In the lab, InPO4 (Cmcm) shows a volume of 11.75 Å³/atom (diffraction). PBEsol gives indium(III) phosphate (InPO4) (Cmmm) a volume per atom of 10 Å³/atom.

PBEsol gives Rb3NbS4 (I-42m) a volume per atom of 40 Å³/atom.

PBE+D3(BJ) predicts that PbMnI4 (R-3m) ((0001) biaxial strain, ε = -0.5%) has a volume per atom of 36 Å³/atom.

CHGNet 0.3.0+D3(BJ) (machine-learned potential) gives Mo2SeTe3 (P3m1) (-0.75% biaxial strain in the (0001) plane) a volume per atom of 23 Å³/atom.